Calculations on Ga5InAs6 (space group Pmm2, #25) (in the unit cell of InGa5P6) with HSE06 hybrid DFT yield a theoretical Eg (direct) of 1.759 eV. Calculations on In2ScN3 (space group P3m1, #156) ((0001) in-plane biaxial strain of +1%) with DD-RSH-CAM yield a theoretical Eg (direct) of 1.524 eV. With GGA-PBEsol, we obtain for zinc-blende BeO (under biaxial strain of +3% in the (001) plane, other dimensions fixed) a theoretical Eg (direct) of 6.728 eV. In the lab, unstrained BeO (wurtzite, P63mc) shows a band gap of 10.6 eV. With HSE06 hybrid DFT, we obtain for BaSiN2 (space group I-42d, #122) ((110) in-plane biaxial strain of +2.4%) a theoretical Eg (direct) of 3.755 eV, a strain energy per atom of 7.734 meV atom⁻¹ and an avg. in-plane stress (+ = tension) of 3.533 GPa. Experimentally, unstrained BaSiN2 (Cmce) has a band gap of 4.1 eV (powder, diffuse reflectance). With HSE06 hybrid DFT, we obtain for AlCdAsSe (space group R3m, #160) (under biaxial strain of -3% in the (0001) plane, other dimensions fixed) a theoretical Eg (direct) of 2.132 eV. Calculations on ZnMg3CsPAs2 (space group Pmm2, #25) with vdW-DF3-opt1 yield a theoretical Eg (direct) of 1.041 eV. Calculations on RbCsY2Se4 (space group P-6m2) with DD-PBE0 yield a theoretical Eg (direct) of 3.962 eV. With r2SCAN meta-GGA, we obtain for BiNaSTe (space group R3m, #160) a theoretical Eg (direct) of 1.861 eV. Calculations on Y2ZnGeO6 (space group R-3) with r2SCAN meta-GGA yield a theoretical Eg (direct) of 4.515 eV. With DD-PBE0, we obtain for CsN3 (space group R-3m, #166) a theoretical Eg (direct) of 7.460 eV. With DD-PBE0, we obtain for Sr4SbPBr2 (space group I-4m2, #119) (external pressure of 1 GPa) a theoretical Eg (direct) of 2.036 eV. With HSE06 hybrid DFT, we obtain for Li2ZnGeTe4 (space group I-4) a theoretical Eg (direct) of 2.131 eV and a harmonic average of the effective mass of holes over crystal directions of 0.356 m₀. With r²SCAN0+SOC, we obtain for Ba2TlVO6 (space group I4/m) (on the lattice of Ba2TlNbO6) (remark: doubtful) a theoretical Eg (direct) of 3.283 eV. With mTASK, we obtain for Bi3YO4Se2 (space group Amm2, #38) ((001) in-plane biaxial strain of +0.5%) a theoretical Eg (direct) of 2.910 eV. Calculations on Cu2MgSiS4 (space group I-42m, #121) with optB88-vdW yield a theoretical Eg (direct) of 1.708 eV. As measured, Cu2MgSiS4 (Pmn21) has a band gap of 3.2 eV (powder, UV/Vis/NIR diffuse reflectance). With HSE06 hybrid DFT, we obtain for PbSn2Te2Se (space group C2) a theoretical Eg (direct) of 0.431 eV. With r2SCAN meta-GGA, we obtain for SnLaRbBr6 (space group P312, #149) a theoretical Eg (direct) of 3.440 eV. Calculations on PbPt2Ti2Si (space group R3m, #160) with GW (G0W0@r²SCAN) yield a theoretical Eg (direct) of 1.534 eV. With HSE06 hybrid DFT, we obtain for ZnPbSn2P3Sb (space group P1) (+1% biaxial strain in the (100) plane) a theoretical Eg (direct) of 1.139 eV. With HSE06 hybrid DFT, we obtain for stannite ZnCu2SiTe4 (external pressure of 1.5 GPa) a theoretical Eg (direct) of 1.233 eV. Measurements on ZnCu2SiTe4 (stannite, I-42m) at ambient pressure find a band gap of 1.47 eV (300 K, direct). Calculations on RbScTe2 (space group R-3m) with DD-RSH-CAM+SOC yield a theoretical Eg (direct) of 2.339 eV. Calculations on InZn3AgS5 (space group P1, #1) (external pressure of 4 GPa) with r²SCAN+SOC yield a theoretical Eg (direct) of 1.888 eV. With HSE06 hybrid DFT, we obtain for LaAlSeS (space group Pm) (-0.8% biaxial strain in the (001) plane) a theoretical Eg (direct) of 1.368 eV. Calculations on TlRb2NaF6 (space group R-3, #148) ((0001) in-plane biaxial strain of -2.25%) with r2SCAN meta-GGA yield a theoretical Eg (direct) of 4.450 eV.